Simulation summary

BaAg2SnS4 (space group I222) by DFT-HSE06 => computed band gap 1.33 eV [experiment: optical gap = 1.77 eV (at room temperature, by diffuse reflectance, on a polycrystalline sample)]
nickel palladium silicide (NiPdSi<sub>2</sub>) (space group P2<sub>1</sub>/m, monoclinic), (0 1 1)-oriented surface by DFT-r2SCAN => adsorption energy of H by r2SCAN -0.741 eV, adsorption energy of CO by r2SCAN -0.78 eV, adsorption energy of H less that of CO by r2SCAN 0.03 eV
Hf-In-Ga compound Hf<sub>2</sub>In<sub>4</sub>Ga (space group P4/mbm, tetragonal) by DFT-r2SCAN => bulk modulus 86 GPa
As1 Ca2 P3 Si2 (space group C2, monoclinic) by DFT-HSE06 => net moment 0.00 μB per atom
Cd2 Ge2 P3 Sb1 (space group C2, monoclinic), compare: mixture by DFT (LDA) => computed band gap in LDA 0.31 eV
Mg-Au-Ga compound MgAu<sub>2</sub>Ga (space group P6<sub>3</sub>/mmc, hexagonal) by DFT-r2SCAN => energy of formation -0.44 eV per atom
Co2Fe2SmB (space group Cmm2) by DFT-r2SCAN => density 8.25 g/cm³, energy above competing phases 117 meV/atom, states at Fermi level 0.38 per eV per atom
BiScSe (space group P4/nmm) by DFT-r2SCAN => net moment 0.00 μB per atom
hafnium titanium nitride (HfTi<sub>4</sub>N<sub>6</sub>) (space group C2/m, monoclinic) by DFT-r2SCAN => bulk modulus 241 GPa
GdZrCu4Si4 (space group P4/mmm), interstitial He by DFT-r2SCAN => binding energy of one added He atom -3.02 eV, volume that one added He atom takes up 8.9 Å³, change of the cell's net moment with one He atom added 0.00 μB
silver zinc indium selenide (AgZnInSe<sub>3</sub>) (space group Cm, monoclinic) by DFT-HSE06 (remark: or more) => hole mass in HSE06, in the heaviest direction 50 mₑ
Co-Ni-Al compound CoNi<sub>6</sub>Al (space group Fm-3m, cubic) by DFT-r2SCAN => shear modulus 100 GPa, Young's modulus 259 GPa